## Nb₂TiHfSi₄ [Pm]
DFT-LDA results
remark: doubtful: it includes the strain energy of another functional's geometry
formation energy: -0.74 eV/atom

## NiSc₂Se₄ [Fd3̄m]
DFT (PBEsol) results
remark: not the ground state; doubtful: it includes the strain energy of another functional's geometry
formation energy: -1.15 eV/atom

## Al₂Sc₃N₅ [I4/mmm]
BLYP results
remark: doubtful: it includes the strain energy of another functional's geometry
formation energy: -1.75 eV/atom

## Ga₂Ca [P6₃/mmc]
MACE-MPA-0 (machine-learned potential) results
formation energy: -0.53 eV/atom
observed: formation enthalpy = -116 kJ/mol (give or take 0.05, at 298 K, by liquid-gallium solution calorimetry)

## cubic TiSrO₃
revPBE results
formation energy: -3.14 eV/atom
observed: formation enthalpy = -1671 kJ/mol (298 K, Kubaschewski's thermochemical tables)

## MoW₂TaP₄ [Amm2]
BLYP results
remark: doubtful: it includes the strain energy of another functional's geometry
formation energy: -0.41 eV/atom

## CuCoAl2 [Fm-3m]
DFT (PBE) results
formation energy: -0.37 eV/atom

## ZrHfSr₂O₆ [Fm3̄m]
revPBE results
formation energy: -3.16 eV/atom

## Mo₂N [R3̄m]
PET-OMAD-S (machine-learned potential) results
formation energy: -0.47 eV/atom
observed: Mo2N (phase not stated): formation enthalpy = -19.5 kcal/mol (298.15 K, combustion calorimetry)

## GeSb₂SeTe₃ [Imm2]
DFT (PBEsol) results
formation energy: -0.05 eV/atom

## LiNbO3-type ZnGeO3 [R3c]
TPSS results
formation energy: -1.55 eV/atom

## SnSi2 [P3m1]
DFT (PBEsol) results
remark: doubtful: it includes the strain energy of another functional's geometry
formation energy: 0.17 eV/atom

## SnSiGe2 [P3m1]
DFT (PBEsol) results
formation energy: 0.08 eV/atom

## KTeSeO6 [Imma]
r2SCAN meta-GGA results
remark: doubtful: it includes the strain energy of another functional's geometry
formation energy: -1.05 eV/atom

## NbYO₄ [P2₁/c]
MACE-MPA-0 (machine-learned potential) results
formation energy: -3.17 eV/atom

## Nb₂S₃Te [P3m1]
PBE+D3(BJ) results
formation energy: -0.97 eV/atom

## Re₃NbS₄Se₄ [P3m1]
DFT-LDA results
remark: doubtful: it includes the strain energy of another functional's geometry
formation energy: -0.49 eV/atom

## LiSbF₄ [R3̄m]
SevenNet-0 (machine-learned potential) results
formation energy: -2.37 eV/atom

## Hf₂Ba₂P₃Br₃ [P6̄m2]
PET-MAD-S 1.6 (machine-learned potential) results
formation energy: -1.44 eV/atom

## CrW₇ [C2/m]
PET-OMat-S (machine-learned potential) results
formation energy: 0.04 eV/atom

## TlRbTe₂ [P6₃/mmc]
DFT (PBEsol) results
formation energy: -0.36 eV/atom

## Cu₂Co₂RhB₂ [Pbam]
DFT (PBE) results
formation energy: -0.08 eV/atom

## HfSr₂GeO₆ [Fm3̄m]
r2SCAN meta-GGA results
formation energy: -3.15 eV/atom

## CuCoLa₂Sb₄ [P4̄m2]
SCAN results
remark: doubtful: it includes the strain energy of another functional's geometry
formation energy: -0.78 eV/atom

## PbSrSi₂O₆ [P4/mmm]
DFT (PBE) results
formation energy: -2.24 eV/atom

## Pb₃Ag₂ [P3̄m1]
PET-OMat-S (machine-learned potential) results
formation energy: 0.09 eV/atom

## Zn₂SiO₄ [I4/mmm]
DFT (PBE) results
formation energy: -1.55 eV/atom
observed: Zn2SiO4 (R-3): formation enthalpy = -391.3 kcal/mol, or -2.424 eV/atom (298 K)

## SbB₅N₆ [Cm]
rev-vdW-DF2 results
formation energy: -0.96 eV/atom

## SnZrPb₂O₆ [P4/mmm]
DFT (PBEsol) results
formation energy: -2.01 eV/atom

## CoMnV₂Sb₂ [R3m]
DFT (PBE) results
formation energy: -0.18 eV/atom

## L12 NiPt3 [Pm-3m]
r2SCAN meta-GGA results
remark: doubtful: it includes the strain energy of another functional's geometry
formation energy: -0.09 eV/atom

## NiTi₂TaSi₄ [Pm]
PET-OMat-S (machine-learned potential) results
formation energy: -0.49 eV/atom